Calculated properties

| Compound | Symmetry | System | Theory | Remark | Highest phonon wavenumber at q = 0 (without LO–TO splitting) [1/cm] | measured |
|---|---|---|---|---|---|---|
| ReWO6 | - | free-standing 2D crystal, ε_biax = +2.4% in plane | PET-MAD-S 1.6 (machine-learned potential) | without LO-TO splitting | 1052 | - |
| ZrSi5N8 | R-3m, no. 166 | - | GFN1-xTB (tight binding) | without LO-TO splitting | 757 | - |
| awaruite (Ni3Fe) | - | - | SevenNet-0 (machine-learned potential) | without LO-TO splitting | 293 | - |
| SrPbNb2O6 | I-42m | - | MACE-MPA-0 (machine-learned potential) | without LO-TO splitting | 596 | - |
| GeSiO4 | Pmn21, no. 31 | applied [001]–[100] shear of +3% | rigid-ion Morse (force field) | without LO-TO splitting | 1004 | - |
| Ge4S5TeSe2 | Cm, no. 8 | - | PET-MAD-S 1.6 (machine-learned potential) | without LO-TO splitting | 330 | - |
| VTaC2 | P-6m2 | - | MACE-MPA-0 (machine-learned potential) | without LO-TO splitting | 595 | - |
| Rb5Cl4I | P4/mmm | at 1 GPa | DFT-PBE | without LO-TO splitting | 169 | - |
| D022 Al3Nb | - | uniaxially strained by +3.6% along [001], zero transverse strain | DFT-PBEsol | without LO-TO splitting | 355 | - |
| MoNbCo6 | P-6m2 | - | PET-OMat-S (machine-learned potential) | without LO-TO splitting | 282 | - |
| Nb2TaCN2 | Cm, no. 8 | - | SevenNet-l3i5 (machine-learned potential) | without LO-TO splitting | 613 | - |
| zincblende ZnS | - | (001) biaxial strain, ε = -3.6% | PET-OMat-S (machine-learned potential) | without LO-TO splitting | 281 | unstrained ZnS (F-43m): highest zone-centre phonon 277.5 cm⁻¹ (16 K, Raman scattering) |